Calculated properties

Formula  Symmetry  System  Functional  Remark  Result  measured
Sr2MoWO8  I-4  -  PET-OMAD-S (machine-learned potential)  -  polycrystalline transverse sound velocity 2.375 km/s; elastic-constant Debye temperature TD 324.9 K  -
Sm-type lithium  -  under +2.25% shear between [11-20] and [0001]  r²SCAN  doubtful  avg. NN distance rNN 3.079 Å; smallest first-neighbour distance of lithium 3.079 Å; longest Li bond length in the first coordination shell 3.138 Å  -
CoGa  Pm-3m  with the lattice vectors of RuGa  GGA-PBE  -  near-Fermi-level density of states (DOS, window half-width ≈ 0.2 eV) 0.676 states/eV per atom; avg. Fermi velocity vF 3.004 10⁵ m/s; spin polarization near EF 42.83 %; maximum site-projected spin moment 0.294 μ_B  -
boron nitride  F-43m  biaxial ε∥ = -2%, (110) plane  GGA-PBE  -  hole effective mass mh* harmonically averaged over directions 0.519 m₀; total energy per atom referenced to zero strain 15.40 meV/atom; average in-plane normal stress (+ tensile, − compressive) -21.43 GPa  -
L12 Ni3Sn  -  -  GGA-PBEsol  -  a 3.678 Å; theoretical density 9.837 g cm⁻³; avg. NN distance rNN 2.601 Å  a = 3.735 Å (diffraction)
griceite (lithium fluoride)  -  -  GGA-PBE  -  me* 0.81 m₀  -
AlAg  P4/nmm  -  GGA-PBEsol  -  theoretical density 6.894 g cm⁻³; avg. NN distance rNN 2.784 Å; a 2.859 Å; c 7.949 Å; average Al-site bond length (12 nearest neighbors) 2.825 Å  -
TaTiC2  P4/mmm  1/1 SL  GGA-PBEsol  -  300 K lattice-scattering resistivity in the basal plane 13.86 μΩ cm; phonon resistivity ρph parallel to c at T = 300 K 13.11 μΩ cm; total EPC strength λ 0.476; electronic mean free path at T = 300 K 7.160 nm  -
antifluorite sodium sulfide  Fm-3m  -  HSE06@PBE  -  calculated energy band gap 3.48 eV  -
WMoCV  P3m1  -  MACE-MPA-0 (machine-learned potential)  -  E_f 0.15 eV/atom  -
PdB  Pnma  with the lattice vectors of CoB  DFT-LDA  -  near-Fermi-level density of states (DOS, window half-width ≈ 0.2 eV) 0.217 states/eV per atom  -
wurtzite aluminum nitride  -  biaxial ε∥ = -2.25%, (0001) plane  r²SCAN  -  hole effective mass mh* harmonically averaged over directions 0.869 m₀  -